First-principles data

Calculations on Sc2YAlN4 (P3m1, no. 156) with PBEsol yield a hole eff. mass (directional harmonic avg.) of 0.526 m_0, a VRH shear modulus G of 52.17 GPa, a polycrystalline Young's modulus (Hill) of 139.5 GPa, a C11 of 214.2 GPa and a C12 of 149.3 GPa.
Calculations on HfTa2VC2 (Pm, no. 6) (lattice parameters set to TiTa2VC2 values) with rev-vdW-DF2 yield an electronic density of states near the Fermi level (within about 0.2 eV) of 0.407 states/eV per atom.
With HLE16, we obtain for ordered Mg0.75Zn0.25Se (P-43m, no. 215) a relative permittivity ε_r (electronic contribution, averaged over directions) of 3.976, a n_avg (long-wavelength limit, mean over directions) of 1.994 and an optical birefringence (extraordinary minus ordinary) of 0.000.
Calculations on InAl5As3P3 (P3m1) (-2% biaxial strain in the (0001) plane) with GFN1-xTB (tight binding) yield an average volume per atom of 21.8 Å3/atom.
With MACE-MPA-0 (machine-learned potential), we obtain for zinc-blende InP (F-43m) (+3.6% shear strain between [001] and [110]) an E_strain of 4.191 meV/atom and a shear component of the stress tensor of 1.397 GPa.
With r2SCAN-L, we obtain for TiPd2Zn (I4/mmm) an average volume per atom of 14.8 Å3/atom.
Calculations on MgNi5 (Cmmm) with HSE06 (remark: doubtful) yield an average volume per atom of 11.9 Å3/atom.
Calculations on Li2CdI4 (P-42m, no. 111) (-1.2% (001) biaxial strain) with HSE06 yield a calculated smallest direct gap of 3.635 eV.
With MACE-MPA-0 (machine-learned potential), we obtain for W7Ge (Pm-3) a VRH shear modulus G of 99.07 GPa, a polycrystalline Young's modulus (Hill) of 269.6 GPa, a C11 of 521.1 GPa, a C12 of 222.8 GPa, a C44 of 74.92 GPa and an isotropic Poisson ratio (VRH) of 0.361.
With r2SCAN, we obtain for ZrTi4VN6 (P3m1, no. 156) a mass density of 5.928 g cm⁻³, a mean NN distance of 2.121 angstrom, an a-axis length of 3.021 angstrom, a c-axis lattice parameter of 14.81 angstrom and a mean distance between the vanadium site and the 6 closest atoms of 2.096 angstrom.
With LDA, we obtain for Ba3Be3As2PH3 (R3) a hole eff. mass (directional harmonic avg.) of 1.956 m_0 and an alloy formation enthalpy from the P3m1 parent compounds BaBePH and BaBeAsH of -0.193 meV/atom.
Calculations on AcHgO6I (P312, no. 149) ((10-10)-plane biaxial strain: +3%, cell clamped out of plane) with PBEsol yield a frequency of the lowest Γ-point optical mode (negative values denote imaginary frequencies) of 39.54 cm⁻¹.
Calculations on TiTaNb2Ge2 (P4mm) with PBEsol yield an electronic density of states near the Fermi level (within about 0.2 eV) of 0.508 states/eV per atom.
Calculations on KMg4Bi3 (P4/mmm, no. 123) with AM05 yield a bulk modulus B_0 of 23 GPa.
With r2SCAN, we obtain for CdMgZnS3 (Cc) a relative permittivity ε_r (electronic contribution, averaged over directions) of 4.820 and a n_avg (long-wavelength limit, mean over directions) of 2.196.
Calculations on La2Y2PSbBi2 (P2/m, no. 10) (-1.2% (100) biaxial strain) with r2SCAN yield an a-axis length of 7.827 angstrom, a lattice parameter b of 4.384 angstrom, a c-axis lattice parameter of 7.690 angstrom, a mass density of 6.844 g cm⁻³, a mean NN distance of 3.092 angstrom and a minimum first-shell distance around La of 3.022 angstrom.
With OFR2, we obtain for TiTaMnNi (F-43m, no. 216) an average volume per atom of 13.5 Å3/atom.
Calculations on RbCsMgCl4 (I4mm, no. 107) with PBEsol yield an average volume per atom of 29.5 Å3/atom.
With PBEsol, we obtain for Cr2IrAu5 (I4/mmm, no. 139) a calculated bandgap of 0.00 eV.
With PBEsol+D3(BJ), we obtain for InAl5P4Bi2 (P3m1) (remark: doubtful: it includes the strain energy of another functional's geometry) a heat of formation of -0.14 eV atom⁻¹.
Calculations on Sr2Rh3Sn (R-3m, no. 166) with vdW-DF2 yield a heat of formation of -0.56 eV atom⁻¹.
In experiments on CuCNS (Pbca), the volume is 16.53 Å³/atom (diffraction). With PET-MAD-S 1.6 (machine-learned potential), we obtain for beta-CuCNS (R3m, no. 160) an average volume per atom of 17.0 Å3/atom.
With CHGNet 0.3.0 (machine-learned potential), we obtain for Cu2In (C2/c, no. 15) (-1.2% (010) biaxial strain) (remark: without LO-TO splitting) a top zone-centre optical mode of 167 cm⁻¹.
With SOGGA, we obtain for Li2MgZnSb2 (P-4m2, no. 115) a hole eff. mass (directional harmonic avg.) of 0.162 m_0, a VRH shear modulus G of 26.95 GPa, a polycrystalline Young's modulus (Hill) of 67.12 GPa, a C11 of 83.25 GPa and a C12 of 18.60 GPa.
With r2SCAN, we obtain for V7Ge (Pm-3) an electron-phonon interaction constant lambda of 0.657 and an electronic mean free path at T = 300 K of 1.712 nm.
Calculations on V2Zn5Fe (C222) (on the lattice of V2AlZn5) with PET-OMat-S (machine-learned potential) yield a frequency of the lowest Γ-point optical mode (negative values denote imaginary frequencies) of 61.54 cm⁻¹.
Calculations on Hf2SSe2Te (P3m1) (-0.75% uniaxial strain along [11-20]) with r2SCAN+rVV10 yield an electronic density of states near the Fermi level (within about 0.2 eV) of 0.181 states/eV per atom.
With PET-OMat-S (machine-learned potential), we obtain for AgNi2Ga (P4/mmm) a heat of formation of -0.09 eV atom⁻¹.
Calculations on BaZnGa (P-6m2, no. 187) with HISS yield a Θ_D (elastic) of 163.7 K.
With AFQMC, we obtain for monoclinic strontium carbide an atomization energy per atom of 5.739 eV atom⁻¹.
Calculations on YClBr2 (C2/m) (+2.25% biaxial strain in the (001) plane) with LDA yield an average volume per atom of 32.4 Å3/atom.
With r2SCANh, we obtain for SiBr3 (R-3) (at 3 GPa) a calculated smallest direct gap of 5.271 eV.